We ran GLLB-SC on Sn₂Zn₂P₃As [C2, No. 5] (biaxially strained by +2% in the (010) plane, cell otherwise fixed) and found that its electron effective mass is 0.06 m0. We ran optB86b-vdW on TaCrC₂ (tantalum chromium carbide) [P4/mmm, No. 123] and found that its electronic density of states near the Fermi level (within about 0.2 eV) is 0.580 states/eV per atom, its avg. Fermi velocity vF is 3.163 10⁵ m/s, its spin polarization near EF is 44.53 % and its maximum local spin moment is 2.067 μB. We ran DFT (PBE) on the Fe-Co-Pd-Ni compound Fe₄CoPdNi₂ [Amm2, No. 38] (+4.5% equibiaxial strain in (001)) and found that its electronic density of states near the Fermi level (within about 0.2 eV) is 0.954 states/eV per atom, its spin polarization near EF is -70.23 % and its maximum local spin moment is 2.937 μB. We ran RPBE on Ge2Si3 [C2/m] and found that its computed VBM–CBM gap is 0.46 eV. We ran r2SCAN meta-GGA on ordered Al₀.₈₇₅Ga₀.₁₂₅As [Pm, No. 6] (remark: doubtful: it includes the strain energy of another functional's geometry) and found that its ΔHf is -0.61 eV/atom. When TiTaC₂ (titanium tantalum carbide) [P4/mmm, No. 123] is calculated with DFT (PBEsol), the mean atomic volume is 10.5 Å3/atom. We ran DFT (PBE) on Na2CdPb [F-43m] and found that its mean atomic volume is 26.4 Å3/atom. Experimentally, it has a volume of 25.22 Å³/atom (diffraction). When MgZn₂O₃ (magnesium zinc oxide) [Cmc2₁, No. 36] (sheared by +3% between the [010] and [100] axes) is calculated with DFT-LDA, the harmonic mean of the directional hole effective masses is 0.858 m0, the ΔE vs. the undeformed cell is 1.327 meV atom⁻¹ and the shear stress is 1.237 GPa. We ran DFT (PBEsol) on cerium hexaboride [Pm-3m, No. 221] and found that its maximum local spin moment is 0.487 μB. Experiment gives it an ordered moment of 0.7 μB (CaB6 type, for Ce, 1.3 K). When KGaF4 [I-4m2] is calculated with DFT-LDA, the mean atomic volume is 14.5 Å3/atom. When KGaF4 (Pnma) is measured, the volume is 14.56 Å³/atom (diffraction). When TlGa3AlP5 [R3m] is calculated with DFT (PBEsol), the mean atomic volume is 21.4 Å3/atom. When the Mn-Co-Pt-Ni compound MnCoPt₂Ni₄ [Pmm2, No. 25] is calculated with PET-OMat-S (machine-learned potential), the lowest q = 0 optical phonon frequency ν_opt (minus sign if imaginary) is 95.49 cm^-1. When iridium (under 4 GPa pressure) is calculated with DFT (PBE), the electronic density of states near the Fermi level (within about 0.2 eV) is 0.923 states/eV per atom and the avg. Fermi velocity vF is 7.861 10⁵ m/s. When VTiGe₂Si₂ [C2, No. 5] is calculated with DFT-LDA, the electronic density of states near the Fermi level (within about 0.2 eV) is 0.362 states/eV per atom. We ran DFT (PBEsol) on magnesium tin nitride [P3m1, No. 156] (remark: without LO-TO splitting) and found that its top zone-centre optical mode is 658 cm^-1. When Cd₂SnSe₂Te [P3m1, No. 156] is calculated with SevenNet-0 (machine-learned potential), the mean atomic volume is 26.5 Å3/atom. We ran DFT (PBE) on Ag₂HBr [P4/nmm, No. 129] and found that its ΔHf is -0.01 eV/atom. We ran r2SCAN meta-GGA on the Mn-Fe-Co compound MnFeCo [I4mm, No. 107] and found that its net spin moment is 2.53 μB per atom. When Ta₂NbN₃ (tantalum niobium nitride) [P-62m, No. 189] is calculated with DFT (PBE), the a is 5.233 Å, the cell parameter along the c axis is 2.918 Å, the theoretical density is 11.92 g/cm3 and the average distance from each atom to its closest neighbor is 2.098 Å. When ZrSSe [P3m1, No. 156] is calculated with rev-vdW-DF2, the elastic stiffness constant C33 is 40.17 GPa, the elastic stiffness constant C44 is 11.64 GPa and the isotropic Poisson ratio (VRH) is 0.216. We ran DFT (PBE) on TaCr₅N₆ (tantalum chromium nitride) [P-6m2, No. 187] (biaxially strained by +3% in the (0001) plane, cell otherwise fixed) and found that its average distance from each atom to its closest neighbor is 2.089 Å, its shortest Ta–neighbor distance in the first coordination shell is 2.202 Å and its maximum first-shell bond length around tantalum is 2.202 Å. We ran DFT (PBE) on Zr₄Ti₂NbN₇ (zirconium titanium niobium nitride) [R-3m, No. 166] (+0.5% equibiaxial strain in (0001)) and found that its a is 3.183 Å, its cell parameter along the c axis is 54.01 Å, its theoretical density is 6.848 g/cm3, its average distance from each atom to its closest neighbor is 2.231 Å, its shortest Nb–neighbor distance in the first coordination shell is 2.227 Å and its maximum first-shell bond length around niobium is 2.227 Å. We ran GLLB-SC on Pb2ZnSe3 [P3m1] and found that its electron effective mass is 0.52 m0. When TiN [Fm-3m] (on the lattice of HfN) is calculated with DFT (PBEsol), the bulk modulus is 115 GPa. In experiments on unstrained TiN (Fm-3m), the bulk modulus is 292 GPa.